formula	space group	case	method	V/N [Å³/atom]	measured
ordered In0.25Al0.75N	Cm	-0.5% uniaxial strain along [001]	PET-OMAD-S (machine-learned potential)	11.6	-
Zr2Fe2AsI	R3m	-	SevenNet-l3i5 (machine-learned potential)	18.5	-
Ni3Sb2PBr	C2	-	MACE-MPA-0 (machine-learned potential)	18.8	-
Au3Pd2Cu2Al2	P3m1	-0.75% uniaxial strain along [0001]	SevenNet-0 (machine-learned potential)	15.3	-
MgCdSSe	P3m1	-	GGA-PBE	26.4	-
fluorite titania	Fm-3m	at 6 GPa	rigid-ion Morse (force field)	9.7	TiO2 (P42/mnm) at ambient pressure: volume 10.41 Å³/atom (diffraction)
LaY3O6	Cm	-0.8% uniaxial strain along [001]	MACE-MPA-0 (machine-learned potential)	14.6	-
AgBiO2	P4mm	-	r²SCAN	15.4	-